Computed values

At the PBEsol+DMFT at 600 K, paramagnetic level, Rb3CrF6 [Fm-3m, No. 225] (double counting: following, kelvin: 600) shows a paramagnet's largest lasting local moment along one axis by DMFT of 2.9 μB and a largest instantaneous local moment along one axis by DMFT of 3.00 μB. According to r²SCAN, Ga4NbO8 [C2/m] has a calculated band gap of 0.33 eV. According to r²SCAN, monazite NdPO4 (remark: 4f levels left out) has a calculated band gap of 6.35 eV. According to HSE06, K4BaS3 [R-3m, No. 166] has a calculated least direct gap of 3.54 eV. At the r²SCAN level, Na2Au [Pnma] shows a formation energy of -0.23 eV per atom. At the r2SCAN+rVV10 level, Na4AgBr5 [I4/mmm, No. 139] shows a calculated band gap of 2.45 eV. At the HSE06 level, KBa2Ta3O10 [I4mm, No. 107] shows a calculated band gap of 3.39 eV. In the lab, KBa2Ta3O10 (phase not stated) shows a band gap of 3.5 eV (powder). At the r2SCAN+rVV10 level, AuAlTe2 [I-42d, No. 122] shows a shear modulus of 20 GPa and a Young's modulus of 54 GPa. At the r2SCAN+U level, V2SiO5 [Fddd, No. 70] shows a largest atomic moment of 1.48 μB, a magnetisation of 0.00 T and a lead of parallel spins over the best other order of -101 meV per magnetic atom. At the PBE level, Ta3IrB6 [P21/m] (no spin) shows a density of 13.39 g/cm³, a cohesive energy of 7.47 eV/atom and a states at Fermi level of 0.33 per eV per atom. At the HSE06 level, RbLaS2 [R-3m] shows a magnetic moment of 0.00 μB per atom. According to r²SCAN, UNi2 [Fd-3m, No. 227] has a formation energy of -0.21 eV per atom. In the lab, UNi2 (P63/mmc) shows a formation enthalpy of -113.7 kJ/mol (295 K, solution calorimetry in liquid aluminium). According to r²SCAN, Fe7RhH [I-4m2, No. 119] has an energy above competing phases of 30 meV/atom and a states at Fermi level of 0.35 per eV per atom. At the HSE06 level, Li4AgSbS4 [P21/m] shows a calculated least direct gap of 0.70 eV. According to r2SCAN+U, ZnCo3Fe8O16 [Pm, No. 6] has a formation energy of -1.61 eV per atom. According to r2SCAN+U, PbNi2F6 [Fm-3m, No. 225] has a calculated least direct gap of 4.44 eV. At the PBE level, SmVO4 [I41/amd] (remark: 4f levels left out) shows a calculated least direct gap of 2.93 eV. At the r²SCAN level, Na3AgC4 [R-3m] shows a volume of 18.7 Å³ per atom. According to r²SCAN, LiMnNiSi [F-43m, No. 216] has a formation energy of -0.39 eV per atom. At the r²SCAN level, BeMnO2 [I-42d] shows a formation energy of -2.38 eV per atom. According to HSE06, CsLuO2 [P6_3/mmc, No. 194] has a calculated band gap of 4.03 eV. According to PBE, LiPdCrF6 [P-31c] has a density of 4.29 g/cm³, an energy above competing phases of 8 meV/atom and a cohesive energy of 4.05 eV/atom. At the r2SCAN+U level, FeO [P4_2/mmc, No. 131] shows a largest atomic moment of 3.40 μB, a magnetisation of 0.00 T and a lead of parallel spins over the best other order of -74.9 meV per magnetic atom. In the lab, FeO (Fm-3m) shows an ordered moment of 4.03 μB (for Fe, for the composition Fe₀.₉₉O, at 8 K, by neutron diffraction, on a powder). At the r2SCAN+U level, EuNi4Cu [P-6m2, No. 187] shows an energy of the trivalent state above the divalent one of -0.12 eV per ion and a shrinkage in volume from the divalent to the trivalent state of 2.8 %. At the PBE level, Y3Pt4In4 [Immm, No. 71] shows a density of 10.27 g/cm³, an energy above competing phases of 59 meV/atom, a cohesive energy of 4.86 eV/atom and a states at Fermi level of 0.54 per eV per atom. According to r2SCANh, LaTiN2F [Imm2, No. 44] has a volume of 13.0 Å³ per atom. At the r²SCAN level, EuTa3N5 [Cmcm, No. 63] shows a largest atomic moment of 6.49 μB, a magnetisation of 0.70 T, a size of the spin polarisation at Fermi level of 9 % and a lead of parallel spins over the best other order of 5 meV per magnetic atom. At the r2SCAN+U level, RbCr2F6 [Imma, No. 74] shows a formation energy of -2.96 eV per atom. At the r²SCAN level, GdAl4 [I4/mmm, No. 139] shows a magnetic moment of 0.00 μB per atom. According to r2SCAN+rVV10, HgTlSi7As [P3m1, No. 156] has a density of 4.93 g/cm³, a cohesive energy of 3.93 eV/atom and a states at Fermi level of 0.092 per eV per atom. According to r2SCAN+U, CrMo2O5 [P-1, No. 2] (remark: the magnetic order is undecided) has a magnetic moment of 0.25 μB per atom. At the r2SCAN+rVV10 level, AcCl2F [P6_3/mmc, No. 194] (remark: without LO-TO splitting) shows a highest zone-center phonon of 315 cm⁻¹.